{"formula": "trigonal ordered SnS1.25Se0.75", "sg": "#156", "case": "ε_biax = -1% in the (0001) plane", "xc": "PBE+D3(BJ)", "remark": "doubtful: the gap is so narrow that the bands may be inverted", "electron band mass [m₀]": 0.33}
{"formula": "wurtzite InP", "sg": "P63mc", "case": "-2% biaxial strain in the (11-20) plane", "experiment": "InP (P63mc): electron mass 0.078 m_e (nanostructure, along c, magneto-photoluminescence up to 29 T)", "xc": "PBEsol", "electron band mass [m₀]": 0.06}
{"formula": "tetragonal Sr2PbTiO6", "sg": "#99", "xc": "LDA", "remark": "doubtful: it relaxed to a cell whose proportions differ from the given one's by over 8%", "electron band mass [m₀]": 0.32}
{"formula": "Zn4Ta2O9", "sg": "P-3c1", "case": "-0.5% biaxial strain in the (0001) plane", "xc": "LDA", "electron band mass [m₀]": 0.53}
{"formula": "SrMgF4", "sg": "Cmc21", "case": "-2% biaxial strain in the (001) plane", "xc": "PBE+D4", "electron band mass [m₀]": 0.54}
{"formula": "trigonal titanium(IV) oxide", "sg": "#154", "case": "+1.6% axial strain along [1-100] at fixed cross-section", "experiment": "unstrained TiO2 (anatase, I41/amd): electron mass 1 m_e (smallest effective mass, slightly oxygen-deficient)", "xc": "GFN1-xTB (tight binding)", "remark": "doubtful", "electron band mass [m₀]": 2.02}
{"formula": "cubic ordered Ba0.5Sr0.5TiO3", "sg": "#225", "case": "-1% uniaxial deformation along [110]", "xc": "r2SCAN", "electron band mass [m₀]": 0.62}
{"formula": "rhombohedral lutetium sesquiselenide", "sg": "#167", "xc": "r2SCAN", "electron band mass [m₀]": 0.76}
{"formula": "MgGe2HfO5", "sg": "P3m1", "xc": "PBE", "remark": "doubtful", "electron band mass [m₀]": 0.72}
{"formula": "trigonal ordered Cd0.5Zn0.5Se0.5Te0.25S0.25", "sg": "#143", "xc": "PBE+D3(BJ)", "electron band mass [m₀]": 0.09}
{"formula": "corundum-type dirhodium trioxide", "case": "under biaxial strain of +3% in the (0001) plane, other dimensions fixed", "xc": "PBE", "electron band mass [m₀]": 2.15}
{"formula": "monoclinic SnPbSSe", "sg": "#6", "xc": "TPSS", "electron band mass [m₀]": 0.18}
{"formula": "trigonal ordered WS1.25Se0.75", "sg": "#156", "xc": "LDA", "electron band mass [m₀]": 0.52}
{"formula": "PbZrO2Se", "sg": "P4/mmm", "case": "at 15 GPa", "xc": "LDA", "electron band mass [m₀]": 0.13}
{"formula": "rhombohedral In3Ga2Al2P7", "sg": "#160", "case": "ε_biax = +2.4% in the (10-10) plane", "xc": "PBE", "electron band mass [m₀]": 0.11}
{"formula": "orthorhombic ordered SrHf0.5Ti0.5O3", "sg": "#25", "xc": "LDA+U", "electron band mass [m₀]": 1.28}
{"formula": "beta-trilithium antimonide", "xc": "GLLB-SC", "electron band mass [m₀]": 0.36}
{"formula": "cubic perovskite PbSnO3", "sg": "Pm-3m", "xc": "PBEsol", "electron band mass [m₀]": 0.24}
{"formula": "hexagonal BiNbC2", "sg": "#186", "case": "pressure: 1 GPa", "xc": "r2SCAN+D3(BJ)", "electron band mass [m₀]": 0.41}
{"formula": "orthorhombic ScBa2TaO6", "sg": "#38", "case": "in the ScPb2TaO6 lattice", "xc": "r2SCAN", "electron band mass [m₀]": 0.72}
{"formula": "monoclinic GaInO3", "sg": "#8", "xc": "LDA", "electron band mass [m₀]": 0.17}
{"formula": "tetragonal ordered PbZr0.5Ti0.5O3", "sg": "#99", "xc": "LDA", "electron band mass [m₀]": 0.82}
{"formula": "monoclinic Na2CuF4", "sg": "#14", "case": "+1% uniaxial deformation along [010]", "xc": "PBE", "remark": "doubtful", "electron band mass [m₀]": 5.03}
{"formula": "ordered In0.5Ga0.5Se", "case": "ultrathin sheet", "xc": "PBE", "electron band mass [m₀]": 0.16}
{"formula": "trigonal ordered PbZnS1.5Se0.5", "sg": "#156", "xc": "WC", "electron band mass [m₀]": 0.41}
{"formula": "WMo3Te8", "sg": "Pmm2", "xc": "GLLB-SC", "remark": "doubtful", "electron band mass [m₀]": 0.50}
{"formula": "rhombohedral zinc tin trioxide", "sg": "#155", "case": "initial space group R32", "xc": "PBEsol", "electron band mass [m₀]": 0.18}
{"formula": "rhombohedral ordered NaTa0.5Nb0.5O3", "sg": "#146", "xc": "AM05", "remark": "doubtful: the k-points may have missed a band edge, or a crossing of bands", "electron band mass [m₀]": 2.79}
{"formula": "LiBiBr4", "case": "ultrathin sheet", "xc": "PBE", "electron band mass [m₀]": 0.43}
{"formula": "monoclinic ordered Sn0.75Si0.25O2", "sg": "#10", "xc": "PBEsol", "electron band mass [m₀]": 0.22}
{"formula": "monoclinic MgSn5O6", "sg": "#6", "case": "pressure: 5 GPa", "xc": "r2SCAN+D3(BJ)", "electron band mass [m₀]": 0.49}
{"formula": "rutile GeO2", "sg": "P42/mnm", "case": "+2% uniaxial strain along [001]", "xc": "rSCAN", "electron band mass [m₀]": 0.24}